First-principles data

- PrAgSe₂ in #14: r²SCAN (remark: 4f levels left out) calculated band gap 1.33 eV
- Tm₁₂SbTe₂₀ in #10, V_{Te}⁰, in the tellurium-rich limit: r²SCAN+rVV10 formation energy 0.35 eV
- Hg2TiTe4 in I-4: r²SCAN+rVV10 volume 33.3 Å³/atom
- SrNdAlGeO6 in P4/n: r²SCAN density 6.56 g/cm³, energy above competing phases 20 meV/atom
- CaIrO₃ in #14: r²SCAN bulk modulus 145 GPa [experiment: CaIrO3 (Cmcm): bulk modulus = 180.2 GPa (powder, in situ x-ray diffraction under pressure)]
- Ni10Al7Bi in I4/mmm, (001) surface, no spin: r²SCAN surface energy 0.12 J/m2
- NaSbS₂ in #1: HSE06 magnetic moment 0.00 μB/atom
- CdBeSe₂ in #33: r²SCAN+rVV10 bulk modulus 66 GPa
- FeRh₂Pd in #123: r²SCAN magnetic moment 1.13 μB/atom
- Li3AlVS4 in P21/m: HSE06 calculated least direct gap 3.39 eV
- Na₃Li₄SrAg₂Mg₂Te₈ in #5: r²SCAN formation energy -1.03 eV/atom
- TaWCoTl in #139: r²SCAN volume 17.6 Å³/atom
- Li₃YIn₂S₆ (131) surface in #12, atoms: as cut, against: water: r²SCAN+rVV10 semilocal ionisation energy 5.22 eV, semilocal electron affinity 2.89 eV
- Ge₃₉TcTe₈Se₃₂ in #1: r²SCAN magnetic moment 0.00 μB/atom
- NaOH·H₂O in #61: r²SCAN+rVV10 formation energy -1.29 eV/atom [experiment: formation enthalpy = -732.7 kJ/mol for NaOH(H2O) (298 K)]
- MnAlSi₆₂ in #160: r²SCAN magnetic moment 0.00 μB/atom
- FeSi₇H₆ in #215: r²SCAN bulk modulus 102 GPa
- ZnAl₂O₄ spinel in #227: HSE06 calculated band gap 5.99 eV
- KTlLa₄O₄Te₃ in #65: PBEsol calculated least direct gap 0.60 eV
- CaSmAlGeO6 in Pc: r²SCAN energy above competing phases 36 meV/atom
- VB₃ (101̄1) surface in #194: r²SCAN surface energy 3.44 J/m2
- Mn3Sc2O6 in C2/m: HSE06 largest atomic moment 4.25 μB, magnetisation 0.45 T, lead of parallel spins over the best other order -55.7 meV per magnetic atom
- In2SnO5 in Pnma, (013) surface: r²SCAN ionization potential 6.87 eV
- Cs₂GaAlTe₄ (110) surface in #121: r²SCAN+rVV10 semilocal ionisation energy 3.06 eV, semilocal electron affinity 1.41 eV
- rock-salt TiN in Fm-3m: r²SCAN bulk modulus 297 GPa [experiment: bulk modulus = 282 GPa (powder, radial X-ray diffraction in a diamond-anvil cell at 54.7 degrees)]
- Rh₅AsP₂ in #139: r²SCAN volume 15.6 Å³/atom
- α-SnWO₄: LDA magnetic moment 0.00 μB/atom
- In₄(P₂O₇)₃ in #5, carriers: electrons: HSE06 with spin-orbit coupling where it matters, over all directions electron effective mass 0.48 m_e
- V₃Mn₅Si₁₆ in #12: r²SCAN volume 11.7 Å³/atom
- B2 RuAl (110) surface, slab: large: RPBE adsorption energy of C by RPBE 1.50 eV, adsorption energy of O by RPBE -0.31 eV, adsorption energy of C less that of O by RPBE 1.81 eV
- CsBO₂ in #62: r²SCAN+rVV10 density 4.09 g/cm³, energy above competing phases 40 meV/atom, cohesive energy 5.62 eV/atom [experiment: CsBO2 (cubic): density = 3.7 g/cm³ (approximate)]
- Zr2TaC2N in P-3m1: r²SCAN volume 12.0 Å³/atom